Calculated properties

[GGA-PBEsol] MgCdZn2O4 [Cm], -3% uniaxial strain along [010]: mean atomic volume = 12.8 Å3/atom
[PET-MAD-S 1.6 (machine-learned potential)] tetragonal CdZnS2 [P-4m2], -3% (001) biaxial strain: mean atomic volume = 21.8 Å3/atom
[LDA] Mo3Al [Immm]: mean atomic volume = 14.8 Å3/atom
[GGA-PBEsol] Sn3N4 [I-43d]: mean atomic volume = 14.6 Å3/atom
[SevenNet-0+D3(BJ) (machine-learned potential)] tetragonal CdHg4Te5 [I-4m2]: mean atomic volume = 35.2 Å3/atom
[GGA-PBE] tetragonal RbGeBr2I [P4/mmm], at p = 8 GPa: mean atomic volume = 29.3 Å3/atom
[GGA-PBEsol] In3PAs2 [Imm2]: mean atomic volume = 27.3 Å3/atom
[GGA-PBEsol] cubic Sr2CaMoO6 [Fm-3m], at p = 2 GPa: mean atomic volume = 13.6 Å3/atom; vs expt.: Sr2CaMoO6 (P21/c) at ambient pressure: volume 13.79 Å³/atom (diffraction)
[PET-MAD-S 1.6 (machine-learned potential)] B2 CoGa [Pm-3m], -3% biaxial strain in the (001) plane: mean atomic volume = 11.3 Å3/atom; vs expt.: unstrained CoGa (Pm-3m): volume 11.98 Å³/atom (diffraction)
[r²SCAN+SOC] monoclinic Pd4SiGe3 [P2_1/m], at p = 12 GPa: mean atomic volume = 14.7 Å3/atom
[PET-MAD-S 1.6 (machine-learned potential)] monoclinic tetratantalum hafnium pentacarbide [C2/m], under uniaxial strain of -0.8% in the [010] direction: mean atomic volume = 11.3 Å3/atom
[GGA-PBE] orthorhombic Ti3MnNi2Ge3 [Amm2]: mean atomic volume = 14.1 Å3/atom